Computed values

Formula	Space group	Case	Functional	Result	measured
InScCdO$_{4}$	R3m, #160	+1.5% strain applied along the [0001] axis	PBE	a-axis length 3.475 Å; unit cell dimension c 28.62 Å; theoretical density 5.596 g/cm3; mean distance to the closest neighbouring atom 2.141 Å; shortest Cd–neighbor distance in the first coordination shell 2.212 Å; distance from Cd to its farthest first-shell neighbor 2.212 Å	-
Al$_{4}$Ni$_{3}$	C2/m, #12	-2.4% strain applied along the [100] axis	PBEsol	a-axis length 10.97 Å; b-axis length 3.851 Å; unit cell dimension c 4.843 Å; theoretical density 4.843 g/cm3; mean distance to the closest neighbouring atom 2.385 Å; shortest Ni–neighbor distance in the first coordination shell 2.355 Å	-
GaIn$_{6}$SbAs$_{6}$	R3m, #160	pressure: 0.5 GPa	r²SCAN	a-axis length 4.312 Å; unit cell dimension c 73.87 Å; theoretical density 5.570 g/cm3; mean distance to the closest neighbouring atom 2.612 Å; shortest In–neighbor distance in the first coordination shell 2.637 Å; distance from In to its farthest first-shell neighbor 2.829 Å	-
EuH2	Pnma	-	PBEsol	a-axis length 5.932 Å; b-axis length 3.628 Å; unit cell dimension c 6.901 Å; theoretical density 6.886 g/cm3; mean distance to the closest neighbouring atom 2.345 Å; shortest H–neighbor distance in the first coordination shell 2.285 Å	a = 6.239, b = 3.796, c = 7.196 Å (diffraction, on the paper's own axes)
Pt$_{3}$S$_{2}$Se$_{4}$	C2/m, #12	-1.6% (001) biaxial strain	PBE+D3(BJ)	a-axis length 6.314 Å; b-axis length 10.94 Å; unit cell dimension c 4.956 Å; theoretical density 9.366 g/cm3; mean distance to the closest neighbouring atom 2.445 Å; shortest S–neighbor distance in the first coordination shell 2.398 Å	-
C16 NiZr$_{2}$	-	+3% (001) biaxial strain	PBE	a-axis length 6.695 Å; unit cell dimension c 5.076 Å; theoretical density 7.041 g/cm3; mean distance to the closest neighbouring atom 2.721 Å; shortest Zr–neighbor distance in the first coordination shell 2.813 Å; distance from Zr to its farthest first-shell neighbor 3.551 Å	unstrained NiZr2 (I4/mcm): density = 7.234 g/cm³ (single crystal, 293 K); unstrained NiZr2 (I4/mcm): a = 6.509, c = 5.259 Å (303 K, powder XRD)
V$_{2}$TiNbSi$_{4}$	Pmmm, #47	+1% (010) biaxial strain	PBEsol	a-axis length 3.446 Å; b-axis length 4.251 Å; unit cell dimension c 7.535 Å; theoretical density 5.340 g/cm3; mean distance to the closest neighbouring atom 2.518 Å; shortest Nb–neighbor distance in the first coordination shell 2.632 Å	-
Sc3C2F	P-3m1	P-3m1 order with 33% unlike pairs	r²SCAN	a-axis length 3.337 Å; unit cell dimension c 8.232 Å; theoretical density 3.721 g/cm3; mean distance to the closest neighbouring atom 2.281 Å	-
hexagonal GaInO$_{3}$	P6$_{3}$/mmc, #194	-1.5% (11$\bar{2}$0) biaxial strain	LDA	a-axis length 3.277 Å; unit cell dimension c 11.77 Å; theoretical density 6.950 g/cm3; mean distance to the closest neighbouring atom 1.957 Å; shortest Ga–neighbor distance in the first coordination shell 1.899 Å; distance from Ga to its farthest first-shell neighbor 1.921 Å	unstrained GaInO3 (P63/mmc): a = 3.31, c = 12.039 Å (database record of J. Inorg. Nucl. Chem. 30)
NbTaN$_{2}$	C2/m, #12	-3% (001) biaxial strain	PBEsol	a-axis length 11.82 Å; b-axis length 2.861 Å; unit cell dimension c 5.180 Å; theoretical density 12.51 g/cm3; mean distance to the closest neighbouring atom 2.135 Å; shortest N–neighbor distance in the first coordination shell 2.128 Å	-
Pt$_{2}$Fe$_{9}$Ge	Cmmm, #65	-1% strain applied along the [100] axis	PBE	a-axis length 5.164 Å; b-axis length 15.71 Å; unit cell dimension c 3.735 Å; theoretical density 10.58 g/cm3; mean distance to the closest neighbouring atom 2.563 Å; shortest Pt–neighbor distance in the first coordination shell 2.582 Å	-
GST-124	R3m, #160	-	r2SCAN+rVV10	a-axis length 4.241 Å; unit cell dimension c 42.03 Å; theoretical density 6.289 g/cm3; mean distance to the closest neighbouring atom 2.964 Å	GeSb2Te4 (stable, layered, R-3m): density = 6.467 g/cm³ (calculated from lattice parameters)
Al$_{4}$CuPt	P4/mmm, #123	pressure: 6 GPa	PBE	a-axis length 4.143 Å; unit cell dimension c 5.708 Å; theoretical density 6.212 g/cm3; mean distance to the closest neighbouring atom 2.500 Å; shortest Al–neighbor distance in the first coordination shell 2.492 Å; distance from Al to its farthest first-shell neighbor 2.937 Å	-
Nb$_{2}$VHfN$_{4}$	P2/m, #10	+1.6% (100) biaxial strain	LDA	a-axis length 5.187 Å; b-axis length 3.107 Å; unit cell dimension c 5.410 Å; theoretical density 9.559 g/cm3; mean distance to the closest neighbouring atom 2.147 Å; shortest Hf–neighbor distance in the first coordination shell 2.167 Å	-
HfCo$_{2}$O$_{4}$	P4$_{1}$, #76	-	PBE+U	a-axis length 6.202 Å; unit cell dimension c 8.679 Å	-
Ge$_{2}$Si	P3m1, #156	-2% strain applied along the [11$\bar{2}$0] axis	r²SCAN	a-axis length 3.929 Å; unit cell dimension c 19.55 Å; theoretical density 4.463 g/cm3; mean distance to the closest neighbouring atom 2.396 Å; shortest Si–neighbor distance in the first coordination shell 2.371 Å; distance from Si to its farthest first-shell neighbor 2.415 Å	-
AlGaInScO$_{6}$	R3, #146	-1.5% (0001) biaxial strain	PBE	a-axis length 5.138 Å; unit cell dimension c 13.91 Å; theoretical density 5.522 g/cm3; mean distance to the closest neighbouring atom 1.950 Å; shortest Sc–neighbor distance in the first coordination shell 2.063 Å; distance from Sc to its farthest first-shell neighbor 2.175 Å	-
MnCdSe$_{2}$	R3m, #160	-	PBE	a-axis length 4.285 Å; unit cell dimension c 20.80 Å; theoretical density 4.898 g/cm3; mean distance to the closest neighbouring atom 2.578 Å	-
HfCrCuSe$_{4}$	P2/m, #10	-1% strain applied along the [001] axis	PBEsol	a-axis length 6.251 Å; b-axis length 3.681 Å; unit cell dimension c 11.80 Å; theoretical density 7.463 g/cm3; mean distance to the closest neighbouring atom 2.531 Å; shortest Cu–neighbor distance in the first coordination shell 2.473 Å	-
lanthanum cobaltate	R$\bar{3}$c, #167	-	PBE	a-axis length 5.489 Å; unit cell dimension c 13.12 Å; theoretical density 7.153 g/cm3; mean distance to the closest neighbouring atom 2.046 Å	a = 3.824 Å (perovskite), density = 7280 kg/m³ (298 K, from lattice constants)
Zn$_{5}$MgO$_{6}$	P3m1, #156	+1% (0001) biaxial strain	PBE	a-axis length 3.324 Å; unit cell dimension c 15.67 Å; theoretical density 4.952 g/cm3; mean distance to the closest neighbouring atom 2.008 Å; shortest O–neighbor distance in the first coordination shell 1.996 Å; distance from O to its farthest first-shell neighbor 2.022 Å	-
WVS₄	P-6m2	-	PBE+D3(BJ)	a-axis length 3.150 Å; unit cell dimension c 11.86 Å; theoretical density 5.919 g/cm3; mean distance to the closest neighbouring atom 2.376 Å	-
hexagonal-diamond germanium	-	-0.5% strain applied along the [11$\bar{2}$0] axis	PBEsol	a-axis length 4.005 Å; unit cell dimension c 6.611 Å; theoretical density 5.269 g/cm3; mean distance to the closest neighbouring atom 2.453 Å; shortest Ge–neighbor distance in the first coordination shell 2.453 Å; distance from Ge to its farthest first-shell neighbor 2.472 Å	Ge (P63/mmc): a = 3.986, c = 6.577 Å (nanostructure, synchrotron X-ray diffraction); unstrained Ge (diamond, Fd-3m): density = 5.3 g/cm³ (300 K)
VTi$_{2}$S$_{4}$Se$_{2}$	P3m1, #156	-	PBE+D3(BJ)	a-axis length 3.347 Å; unit cell dimension c 16.95 Å; theoretical density 4.371 g/cm3; mean distance to the closest neighbouring atom 2.416 Å; shortest V–neighbor distance in the first coordination shell 2.375 Å; distance from V to its farthest first-shell neighbor 2.377 Å	-
Ag$_{3}$Ni$_{2}$Sr	P6/mmm, #191	-0.5% (0001) biaxial strain	PBEsol	a-axis length 5.425 Å; unit cell dimension c 4.197 Å; theoretical density 8.207 g/cm3; mean distance to the closest neighbouring atom 2.704 Å; shortest Sr–neighbor distance in the first coordination shell 3.132 Å; distance from Sr to its farthest first-shell neighbor 3.429 Å	-
Cd$_{4}$S$_{2}$SeTe	Pm, #6	-	PBEsol	a-axis length 7.011 Å; b-axis length 4.287 Å; unit cell dimension c 7.413 Å; theoretical density 5.369 g/cm3; mean distance to the closest neighbouring atom 2.575 Å; conventional unit-cell parameter β 90.01 °	-
Co$_{3}$MnGe$_{2}$	Pnma, #62	-	PBE	a-axis length 6.605 Å; b-axis length 2.897 Å; unit cell dimension c 15.53 Å	-
B1 vanadium(IV) carbide	-	-	PBEsol	a-axis length 4.125 Å; theoretical density 5.957 g/cm3; mean distance to the closest neighbouring atom 2.062 Å	a = 4.172 Å (B1), density = 5.8 g/cm³
GeSc$_{2}$SeTe$_{3}$	Imm2, #44	-	r²SCAN	a-axis length 5.773 Å; b-axis length 5.818 Å; unit cell dimension c 11.70 Å; theoretical density 5.276 g/cm3; mean distance to the closest neighbouring atom 2.793 Å; shortest Se–neighbor distance in the first coordination shell 2.679 Å	-
Co$_{2}$LaYSi$_{2}$	P4mm, #99	pressure: 2 GPa	PBEsol	a-axis length 3.916 Å; unit cell dimension c 6.891 Å; theoretical density 6.313 g/cm3; mean distance to the closest neighbouring atom 2.503 Å; shortest Y–neighbor distance in the first coordination shell 2.860 Å; distance from Y to its farthest first-shell neighbor 3.266 Å	-
ZnMgO$_{2}$	R$\bar{3}$m, #166	-	PBEsol	a-axis length 3.007 Å; unit cell dimension c 14.62 Å; theoretical density 5.295 g/cm3; mean distance to the closest neighbouring atom 2.111 Å; shortest O–neighbor distance in the first coordination shell 2.101 Å; distance from O to its farthest first-shell neighbor 2.141 Å	-
wurtzite magnesium monosulfide	-	-	PBEsol	a-axis length 4.025 Å; unit cell dimension c 6.417 Å; theoretical density 2.079 g/cm3; mean distance to the closest neighbouring atom 2.444 Å	MgS (Fm-3m): density = 2.68 g/cm³ (pycnometry)